First-principles data

r²SCAN gives the point defect Bi_Nb in niobium monosulfide (NbS) [P-3m1] (1 in every 18 substituted) a lattice constant a of 3.342 Å, a lattice constant c of 6.696 Å, a mean distance from the doped site to its 6 nearest neighbours of 2.758 Å and a change in volume per atom of 3.757 %.

r²SCAN predicts that the point defect Hg_In in MgSc2In [P4/mmm] (1 in every 8 substituted) has a lattice constant a of 4.581 Å, a lattice constant c of 4.255 Å, a mean distance from the doped site to its 12 nearest neighbours of 3.142 Å and a change in volume per atom of -0.529 %.

r²SCAN predicts that RuCo4Ni [Amm2] has a lattice constant a of 4.090 Å, a lattice constant b of 2.518 Å, a lattice constant c of 13.12 Å, a density of 9.718 g/cm³, a mean distance to the nearest neighbour of 2.465 Å and a shortest distance between two atoms of 2.439 Å.

Experimentally, Sr2VO4 (I4/mmm) has a = 3.834, c = 12.57 Å (tetragonal, polycrystal, powder X-ray diffraction). r²SCAN predicts that α-Sr2VO4 has a lattice constant a of 3.794 Å, a lattice constant c of 12.70 Å, a density of 5.270 g/cm³, a mean distance to the nearest neighbour of 2.096 Å and a shortest distance between two atoms of 1.897 Å.

HSE06 predicts that the point defect Br_Cl in K4H3Cl [Cmmm] (1 in every 8 substituted) has a lattice constant a of 8.378 Å, a lattice constant b of 11.84 Å, a lattice constant c of 4.176 Å, a mean distance from the doped site to its 6 nearest neighbours of 3.141 Å and a change in volume per atom of 0.752 %.

As measured, SrPt3Al2 (P6/mmm) has a = 5.663, c = 3.894 Å (293 K, diffraction). r²SCAN gives SrPt3Al2 [P6/mmm] a lattice constant a of 5.702 Å and a lattice constant c of 3.889 Å.

In the lab, LiBa5Nb4O15 (R-3m) shows a = 5.801, c = 35.675 Å (298 K, diffraction). r²SCAN predicts that LiBa5Nb4O15 [R-3m] has a lattice constant a of 5.804 Å and a lattice constant c of 35.75 Å.

PBEsol gives the point defect Al_Sn in In2SnBi2 [C2/m] (12.5% Al substitution) (remark: doubtful: the cells may differ in a second way, such as a distortion that only some of them made, so their differences needn't come from the stated change) a lattice constant a of 9.525 Å, a lattice constant b of 5.500 Å, a lattice constant c of 11.22 Å and a change in volume per atom of -0.291 %.

r²SCAN gives the point defect Sc_Mg in MgNbOsGa [F-43m] (1 in every 8 substituted) a lattice constant a of 6.284 Å, a mean distance from the doped site to its 8 nearest neighbours of 2.744 Å and a change in volume per atom of 0.550 %.

rVV10 predicts that Bi4Sb2S2Te7 [P1] has a lattice constant a of 4.356 Å, a lattice constant b of 11.33 Å, a lattice constant c of 11.57 Å, a density of 6.736 g/cm³, a mean distance to the nearest neighbour of 3.018 Å and a mean spacing of the layers of 10.14 Å.

r²SCAN predicts that Zr substituting for Ta (next to 2 Ir and 6 W) in Ta4W3Ir [Pmmm] (1 in 16) has a lattice constant a of 3.243 Å, a lattice constant b of 4.552 Å, a lattice constant c of 9.058 Å, a mean distance from the doped site to its 8 nearest neighbours of 2.823 Å and a change in volume per atom of 0.589 %.

r²SCAN+rVV10 predicts that W2Mo2SSe7 [P3m1] has a lattice constant a of 3.290 Å and a lattice constant c of 26.09 Å.

Experimentally, Mn2B (I4/mcm) has a = 5.15, c = 4.21 Å (CuAl2 type (C16)) and a density of 7.2 g/cm³ (CuAl2 type, directly measured, not X-ray, direct density measurement). PBEsol gives dimanganese boride (Mn2B) [I4/mcm] a lattice constant a of 5.012 Å, a lattice constant c of 4.062 Å, a density of 7.855 g/cm³, a mean distance to the nearest neighbour of 2.106 Å and a shortest distance between two atoms of 2.031 Å.

r²SCAN predicts that P substituting for S (site 3 of 3) in Sc8Se3S4 [C2/m] (1 in 8) has a lattice constant a of 10.59 Å, a lattice constant b of 10.60 Å, a lattice constant c of 7.471 Å, a mean distance from the doped site to its 6 nearest neighbours of 2.597 Å and a change in volume per atom of 0.434 %.

r²SCAN gives the point defect Pb_Al (next to 1 Al and 11 Cu) in Cu8Al3 [C2/m] (11.1% Pb substitution) a lattice constant a of 8.420 Å, a lattice constant b of 3.510 Å, a lattice constant c of 9.623 Å, a mean distance from the doped site to its 12 nearest neighbours of 2.721 Å and a change in volume per atom of 3.073 %.

r²SCAN gives a 2D sheet of Hf3TiS4Se4 a lattice constant a of 3.667 Å, a lattice constant b of 12.66 Å and a height between the outermost atoms of 3.299 Å.

r²SCAN predicts that SrCuBi [R3m] has a lattice constant a of 4.615 Å, a lattice constant c of 27.83 Å, a density of 6.989 g/cm³, a mean distance to the nearest neighbour of 2.820 Å and a shortest distance between two atoms of 2.667 Å.

r²SCAN gives the point defect Ag_Cd (next to 1 S and 3 Te) in MgCdSTe [R3m] (1 in every 8 substituted) a lattice constant a of 4.298 Å, a lattice constant c of 43.05 Å, a mean distance from the doped site to its 4 nearest neighbours of 2.679 Å and a change in volume per atom of -1.008 %.

r²SCAN predicts that Ag substituting for Pt (next to 8 Al and 2 Cu) in RhPt2CuAl8 [P422] (1 in 4) has a lattice constant a of 6.015 Å, a lattice constant c of 5.222 Å, a mean distance from the doped site to its 10 nearest neighbours of 2.662 Å and a change in volume per atom of 1.220 %.

r²SCAN gives NiAg11Sn4 [Pmm2] a lattice constant a of 4.752 Å, a lattice constant b of 5.885 Å and a lattice constant c of 10.46 Å.

r²SCAN predicts that Ti2V3C4 [C2/m] has a lattice constant a of 9.795 Å, a lattice constant b of 2.959 Å, a lattice constant c of 7.273 Å, a density of 5.333 g/cm³, a mean distance to the nearest neighbour of 2.021 Å and a β of the conventional cell of 118.8 °.

In experiments on Cu2GeSe3 (tetragonal), the density is 5.57 g/cm³ (experimental, not X-ray). r²SCAN predicts that Cu2GeSe3 [Cm] has a lattice constant a of 6.824 Å, a lattice constant b of 11.72 Å, a lattice constant c of 3.987 Å, a density of 5.599 g/cm³, a mean distance to the nearest neighbour of 2.386 Å and a mean distance from Ge to its 4 nearest neighbours of 2.440 Å.

r²SCAN gives Ga substituting for Si (next to 6 Pt and 3 Zr) in Zr3Pt4Si4 [C2/m] (1 in 12) a lattice constant a of 7.920 Å, a lattice constant b of 13.07 Å, a lattice constant c of 4.027 Å, a mean distance from the doped site to its 9 nearest neighbours of 2.682 Å and a change in volume per atom of 0.474 %.

r²SCAN+D3(BJ) predicts that W2S3Se [P3m1] has a lattice constant a of 3.200 Å and a lattice constant c of 12.56 Å.